L12 YIn$_{3}$, at p = 2 GPa by DFT-PBEsol → atomic volume 23.1 Å3/atom [measured: YIn3 (Pm-3m) at ambient pressure: volume 24.33 Å³/atom (diffraction)]
In1 N3 Y2 (space group P-3m1, No. 164), lattice parameters set to Sc$_{2}$InN$_{3}$ values by DFT-PBEsol → mean nearest-neighbour (NN) spacing 2.253 Å, mean bond length between the Y site and its 6 nearest neighbours 2.278 Å
Ca2 O1 Se1 (space group P4/mmm, No. 123) by DFT-PBEsol → Hill shear modulus 46.03 GPa, VRH-averaged elastic modulus E 112.2 GPa, highest Gamma-point phonon wavenumber of the calculated cell 327.9 cm-1, ν$_{VRH}$ 0.218, longitudinal sound velocity v$_{l}$ (polycrystalline) 5.964 km s⁻¹, transverse sound velocity v$_{t}$ of the polycrystalline aggregate 3.580 km s⁻¹
CdZnS2 (space group P-4m2) by PET-OMAD-S (machine-learned potential) → Hill shear modulus 24.40 GPa, VRH-averaged elastic modulus E 65.31 GPa, C11 105.8 GPa, C12 35.93 GPa, C13 58.13 GPa, C33 89.83 GPa
2H-SiC, (10-10) plane strained biaxially by -2.25% by EDIP (force field) → atomic volume 10.0 Å3/atom [measured: unstrained SiC (P63mc): volume 10.34 Å³/atom (diffraction)]
wurtzite ZnO, at p = 6 GPa by PBE+D3(BJ) → average electron effective mass 0.16 m0 [measured: ZnO (P63mc) at ambient pressure: electron mass 0.3 m_e]
ordered ZnS$_{0.5}$Te$_{0.5}$ (space group P3m1, No. 156) by DFT-PBE → atomic volume 24.6 Å3/atom
C2 Ta1 Ti1 (space group P-6m2, No. 187) by r²SCAN+SOC → atomic volume 12.5 Å3/atom
Cu4BrCl3 (space group P-43m) by GFN1-xTB (tight binding) → average electron effective mass 0.39 m0
Al1 Pd1 (space group P2$_{1}$3, No. 198) by EAM (force field) → atomic volume 16.1 Å3/atom
Al1 B1 N2 (space group P3m1, No. 156) by PET-OMAD-S (machine-learned potential) → atomic volume 8.2 Å3/atom
NaTaN2 (space group R-3m) by PBE0@PBE → computed minimum direct energy gap 3.735 eV